{"formula": "bismuth thioiodide (BiSI)", "sg": "No. 129", "experiment": "BiSI (Pnma): volume 29.62 Å³/atom (diffraction)", "xc": "r²SCAN+rVV10", "volume [Å³/atom]": 32.7}
{"formula": "Dy2OS2", "sg": "No. 14", "experiment": "volume 19.29 Å³/atom (diffraction)", "xc": "r²SCAN", "volume [Å³/atom]": 19.2}